{"formula": "monoclinic Nb1 O8 Ta1 Y2", "sg": "C2", "xc": "SevenNet-0 (machine-learned potential)", "volume [Å³/atom]": 12.7}
{"formula": "monoclinic Pt1 S2 Se2 Sn1", "sg": "P2/m", "case": "free-standing 2D crystal, layer count 2", "xc": "PET-MAD-S 1.6+D3(BJ) (machine-learned potential)", "cleavage energy [J/m2]": 0.40}
{"formula": "r-BN", "case": "free-standing 2D crystal, 1 layer thick", "xc": "HSE06", "electron affinity [eV]": 1.00, "expt.": "BN (cubic, F-43m): electron affinity = -0.3 eV"}
{"formula": "monoclinic Al3 As4 B2 Ga1 P2", "sg": "Cm", "xc": "PET-OMat-S (machine-learned potential)", "volume [Å³/atom]": 19.1}
{"formula": "tetragonal Al2 In1 Li1 P4 Sr1", "sg": "P-42m", "xc": "PET-OMat-S (machine-learned potential)", "remark": "doubtful: the cell and its end members may not have kept one structure", "energy of mixing from LiSrIn3P4 and LiSrAl3P4 in the P-43m structure [meV/atom]": -12.03}
{"formula": "tetragonal Ir1 Ru1", "sg": "P4/mmm", "case": "(110) face, film thickness 3.8 Å", "xc": "PBEsol", "work function [eV]": 5.54}
{"formula": "Ta3NbN4", "sg": "Cmm2", "case": "neutral Nb-on-Ta antisite (site 1 of 2), 32-atom cell", "xc": "rev-vdW-DF2", "theoretical gap between filled and empty levels [eV]": 0.000}
{"formula": "NaLiTaNbO6", "sg": "C2", "xc": "PBEsol", "mean distance from Li to its 4 nearest neighbours [Å]": 2.036, "mean distance from Na to its 4 nearest neighbours [Å]": 2.341}
{"formula": "cubic Ag1 Li2 Pd1", "sg": "Fm-3m", "case": "(110) face, film thickness 4.2 Å", "xc": "PET-OMat-S (machine-learned potential)", "surface energy [J/m2]": 0.71}
{"formula": "Fe3Pt6Ni2Ag", "sg": "C2/m", "xc": "MACE-MPA-0 (machine-learned potential)", "bulk modulus [GPa]": 212}
{"formula": "Li1 Nb1 O3", "case": "film, in (10-11) orientation,, ~9 Å thick", "xc": "PBE", "lattice constant a [Å]": 5.245, "lattice constant b [Å]": 5.690, "mean distance to the nearest neighbour [Å]": 1.889, "height between the outermost atoms [Å]": 8.033}
{"formula": "tetragonal ordered PbSe0.5Te0.5", "sg": "P4mm", "case": "(110) face, film thickness 12.7 Å", "xc": "r²SCAN", "surface energy [J/m2]": 0.17}
{"formula": "monoclinic Co1 Pt1 Si2 Ti2", "sg": "P2_1/m", "case": "(010) face, film thickness 5.6 Å", "xc": "PBEsol", "theoretical band gap [eV]": 0.00}
{"formula": "trigonal Mo1 Nb1 W1", "sg": "P3m1", "xc": "PBEsol", "lattice constant a [Å]": 4.488, "lattice constant c [Å]": 2.763, "density [g/cm³]": 12.84, "mean distance to the nearest neighbour [Å]": 2.743, "shortest distance between two atoms [Å]": 2.742}
{"formula": "hexagonal I2 Pb1", "sg": "P6_3mc", "case": "v_I^× (site 3 of 4), 36-atom simulation cell", "xc": "PBE+D3(BJ)", "mean outward shift of the defect site's first shell of neighbours [Å]": -0.273, "largest shift of a host atom [Å]": 0.283}
{"formula": "tetragonal Al3 Cu1 Ni1 Pt1", "sg": "P4mm", "case": "(110) face, film thickness 6.3 Å", "xc": "r²SCAN", "surface energy [J/m2]": 1.27}
{"formula": "MoP", "sg": "P-6m2", "case": "S substituting for P, 25% S", "xc": "LDA", "density of states within about 0.4 eV of the Fermi level [states/eV per atom]": 0.372}
{"formula": "orthorhombic Au1 Sb2 Sn2", "sg": "Aea2", "xc": "r²SCAN", "remark": "doubtful", "density of states within about 0.2 eV of the Fermi level [states/eV per atom]": 0.467}
{"formula": "hexagonal Cu1 Ge1 N4 Sc2", "sg": "P-6m2", "case": "(11-20) face, film thickness 8.5 Å", "xc": "PBE", "density of states within about 0.2 eV of the Fermi level [states/eV per atom]": 0.132}
{"formula": "monoclinic As1 Co2 Ga1", "sg": "P2_1", "xc": "PBE", "remark": "doubtful", "shear modulus (Hill average) [GPa]": 65.09, "Young's modulus (Hill average) [GPa]": 169.3, "Poisson's ratio (Hill average)": 0.301, "longitudinal speed of sound in a polycrystal [km/s]": 5.140, "transverse speed of sound in a polycrystal [km/s]": 2.744, "elastic Debye temperature [K]": 392.1}
{"formula": "monoclinic Au1 I4 Tl1", "sg": "P2_1/c", "case": "free-standing 2D crystal, layer count 2", "xc": "TPSS", "electron affinity [eV]": 5.49}
{"formula": "Si7C", "sg": "P-43m", "case": "neutral Si vacancy (next to 1 C), 32-atom cell", "xc": "PBE", "largest shift of a host atom [Å]": 0.413}
{"formula": "cubic Sn1 Ta3", "sg": "Pm-3n", "case": "Zr_Ta, 1 out of 24", "xc": "PBE", "lattice constant a [Å]": 5.334, "mean distance from the doped site to its 14 nearest neighbours [Å]": 3.128, "change in volume per atom [%]": 0.717}
{"formula": "moganite (SiO2)", "xc": "HSE06@PBE", "theoretical smallest direct gap [eV]": 7.974, "expt.": "SiO2 (P42/mnm): optical gap = 8.75 eV (single crystal, 290 K, optical absorption threshold)"}
{"formula": "orthorhombic Mo2C", "case": "(001) face, film thickness 5.2 Å", "xc": "revPBE", "remark": "doubtful: it includes the strain energy of another functional's geometry", "surface energy [J/m2]": 2.76}
{"formula": "hexagonal Mg1 Te1", "sg": "P6_422", "case": "(10-10) face, film thickness 14.2 Å", "xc": "HSE06@PBE", "ionization energy [eV]": 6.14}
{"formula": "rhombohedral ordered AlAs0.5Sb0.5", "sg": "R3m", "case": "(11-20) face, film thickness 10.4 Å", "xc": "revTPSS", "ionization energy [eV]": 5.03}
{"formula": "CdInAlO4", "sg": "R3m", "xc": "SevenNet-l3i5+D3(BJ) (machine-learned potential)", "volume [Å³/atom]": 12.5}
{"formula": "monoclinic Ge2 Ni1 Ru1", "sg": "P2_1", "case": "(100) face, film thickness 9.4 Å", "xc": "PBE", "surface energy [J/m2]": 1.40}
{"formula": "Cu2Sb-type MnAlGe", "sg": "P4/nmm", "case": "Al_Mn^×, 24-atom simulation cell", "xc": "PBEsol", "mean outward shift of the defect site's first shell of neighbours [Å]": 0.037, "largest shift of a host atom [Å]": 0.155}
{"formula": "monoclinic Al2 B1 N3", "sg": "Cm", "xc": "PBE", "highest zone-centre vibration of the computed cell [cm⁻¹]": 966.1}
{"formula": "orthorhombic ordered Sn0.25Ge0.75O2", "sg": "Cmmm", "case": "v_Ge^× (site 1 of 2), 24-atom simulation cell", "xc": "PBE", "mean outward shift of the defect site's first shell of neighbours [Å]": 0.097, "largest shift of a host atom [Å]": 0.130}